| crystal | symmetry | case | observed | theory | remark | result |
|---|---|---|---|---|---|---|
| cubic trisodium bismuthide | - | - | - | GGA-PBE | - | volume 29.3 Å³ per atom |
| Ti5TaAl2C4 | P3m1 | - | - | PET-OMat-S (machine-learned potential) | - | volume 12.9 Å³ per atom |
| LaYCu2O4 | C2/m | - | - | SevenNet-0 (machine-learned potential) | - | volume 17.0 Å³ per atom |
| L12 Pd3Au | - | - | - | RPBE | doubtful | mean Fermi velocity 2.493 10⁵ m/s |
| Gd2GaAl2 | Fdd2 | - | - | PBE+U | - | lattice constant a 10.21 Å; lattice constant b 14.97 Å; lattice constant c 5.989 Å |
| CaZr4O8 | R-3m | - | - | GGA-PBEsol | - | density of states within about 0.4 eV of the Fermi level 0.320 states/eV per atom |
| rock-salt LuBi | Fm-3m | - | - | GGA-PBEsol | - | density of states within about 0.2 eV of the Fermi level 0.151 states/eV per atom; mean Fermi velocity 7.609 10⁵ m/s |
| In2GeHfO7 | Cm | +3% biaxial strain in the (001) plane | - | GGA-PBEsol | doubtful | hole mass (harmonic mean over directions) 2.148 m_e |
| Li4AgCl5 | R-3m | [11-20] axis strained uniaxially by +1% | - | DFT-LDA | - | energy relative to the unstrained cell 0.255 meV/atom; uniaxial stress, positive in tension 0.498 GPa |
| platinum disulphide (PtS2) | P-3m1 | - | PtS2 (P-3m1): highest zone-centre phonon = 343 cm⁻¹ (film, Raman) | GFN1-xTB (tight binding) | without LO-TO splitting | highest zone-center phonon 255 cm⁻¹ |
| AlBAs2 | R3m | with the lattice vectors of GaBAs2 | - | r²SCAN | - | calculated band gap 0.88 eV |
| NaZn2BO3F2 | R32 | under 5 GPa | - | r²SCAN | - | calculated band gap 3.64 eV |
| HfZr2NbSe8 | R3m | under 4 GPa | - | GGA-PBEsol | - | volume 19.7 Å³ per atom |
| Ti5NbN6 | C2/m | (001) biaxial strain, ε = -3% | - | CHGNet 0.3.0 (machine-learned potential) | - | energy relative to the unstrained cell 16.95 meV/atom; mean in-plane stress, positive in tension -9.617 GPa |
| zirconium(IV) telluride (ZrTe2) | P-3m1 | under 6 GPa | - | PBE+D3(BJ) | - | calculated band gap 0.00 eV |
| Si3CGe2 | Imm2 | [010] axis strained uniaxially by -1% | - | GFN1-xTB (tight binding) | - | calculated band gap 0.00 eV |
| LiAg2P | Fm-3m | - | - | GGA-PBEsol | - | density 6.959 g/cm³; mean distance to the nearest neighbour 2.699 Å; lattice constant a 6.233 Å; mean distance from the P site to its 8 nearest neighbours 2.699 Å |
| MnBiS2Cl | C2/m | - | - | GGA-PBEsol | - | lattice constant a 12.25 Å; lattice constant b 3.834 Å; lattice constant c 9.183 Å; density 5.598 g/cm³; mean distance to the nearest neighbour 2.540 Å; β of the conventional cell 90.07 ° |
| InGaAl2As3Sb | P2_1 | under 1.5 GPa | - | GGA-PBEsol | - | lattice constant a 5.847 Å; lattice constant b 5.837 Å; lattice constant c 11.68 Å; density 4.874 g/cm³; mean distance to the nearest neighbour 2.486 Å; shortest distance from Al to its first shell of neighbours 2.437 Å |
| HfTiV2O8 | P2 | - | - | GGA-PBE | - | density of states within about 0.4 eV of the Fermi level 0.387 states/eV per atom; spin polarisation near the Fermi level 97.41 %; largest spin moment on one atom 1.076 μB |
| SnSe2O6 | P2_1/c | - | - | PET-OMat-S (machine-learned potential) | - | volume 17.6 Å³ per atom |
| Ba2SnTiO6 | P4/mmm | - | - | GGA-PBE | - | formation energy -2.61 eV per atom |
| AuGa8Sb | C222 | - | - | PET-OMat-S (machine-learned potential) | - | formation energy -0.03 eV per atom |
| I-AuBr | I41/amd | +2% biaxial strain in the (110) plane | - | r²SCAN+D3(BJ) | without LO-TO splitting | highest zone-center phonon 238 cm⁻¹ |